First-principles data

Task: estimate the PBEsol result for tetragonal BaIn2O6Sn in P4/mmm, #123.
Answer: formation energy -1.37 eV per atom

Task: estimate the PET-OMAD-S (machine-learned potential) result for Al2B4N5As in P-3m1 (remark: doubtful: it includes the strain energy of another functional's geometry).
Answer: formation energy -0.27 eV per atom

Task: estimate the LDA result for MoReP2Cl2 in Cm (remark: doubtful: it includes the strain energy of another functional's geometry).
Answer: formation energy -0.27 eV per atom

Task: estimate the PET-OMAD-S (machine-learned potential) result for trigonal MoN3Zr2 in P-3m1, #164.
Answer: formation energy -1.41 eV per atom

Task: estimate the PET-OMat-S (machine-learned potential) result for trigonal Al3As5Ga3P in P3m1, #156.
Answer: formation energy -0.41 eV per atom

Q: What does PBE give for WVO4 in P-421m?
A: The formation energy is -2.16 eV per atom.

Task: estimate the LAK result for hexagonal C2NbSi in P6_3mc, #186 (remark: doubtful: it includes the strain energy of another functional's geometry).
Answer: formation energy 0.07 eV per atom

Q: What does LDA give for trigonal Ge2Sc2Se5 in P-3m1, #164 (remark: doubtful: it includes the strain energy of another functional's geometry)?
A: The formation energy is -1.07 eV per atom.

Q: What does PET-OMat-S (machine-learned potential) give for MgHgS2 in P4/mmm?
A: The formation energy is -0.64 eV per atom.

Task: estimate the SevenNet-l3i5 (machine-learned potential) result for ZnAl2Se2Te2 in C2.
Answer: formation energy -0.65 eV per atom

Task: estimate the PBE result for monoclinic C2Lu2O7 in C2/m, #12.
Answer: formation energy -2.08 eV per atom

Task: estimate the PBEsol result for tetragonal O6SnSr2Ti in I4/m, #87.
Answer: formation energy -2.80 eV per atom

Q: What does PW91 give for Ag2MgC2O6 in R-3 (remark: doubtful: it includes the strain energy of another functional's geometry)?
A: The formation energy is -1.33 eV per atom.

Q: What does SevenNet-0 (machine-learned potential) give for cubic F8Mg3Pb in Pm-3m, #221?
A: The formation energy is -3.00 eV per atom.

Q: What does rSCAN give for half-Heusler GeHfPt in F-43m, #216?
A: The formation energy is -1.07 eV per atom.

Q: What does PBE give for monoclinic Ge3Ni3PtSi in Pm, #6 (remark: doubtful: it includes the strain energy of another functional's geometry)?
A: The formation energy is -0.37 eV per atom.

Q: What does LDA give for trigonal CaI6Pb2 in P3m1, #156?
A: The formation energy is -1.40 eV per atom.

Task: estimate the PBEsol result for cubic O3TiY in Pm-3m, #221.
Answer: formation energy -3.12 eV per atom

Task: estimate the PBE+U result for rhombohedral Cr3Cu2O8Sb in R-3m, #166.
Answer: formation energy -1.84 eV per atom

Q: What does WC give for monoclinic LaNb2O8Y in C2, #5 (remark: doubtful: it includes the strain energy of another functional's geometry)?
A: The formation energy is -3.38 eV per atom.

Task: estimate the r2SCAN result for Ag2S in Cmcm (started as Cmc21).
Answer: formation energy -0.13 eV per atom
Experimentally, Ag2S (P21/c) has a formation enthalpy of -32 kJ/mol (298 K, thermochemical tables).

Task: estimate the MACE-MPA-0 (machine-learned potential) result for trigonal C5PtSi5Sn in P3m1, #156.
Answer: formation energy -0.03 eV per atom

Task: estimate the LAK result for orthorhombic AlGaO4Zn in Imma, #74 (remark: doubtful: it includes the strain energy of another functional's geometry).
Answer: formation energy -2.53 eV per atom

Task: estimate the PET-OMat-S (machine-learned potential) result for rhombohedral As2B3InN2 in R3m, #160.
Answer: formation energy 0.19 eV per atom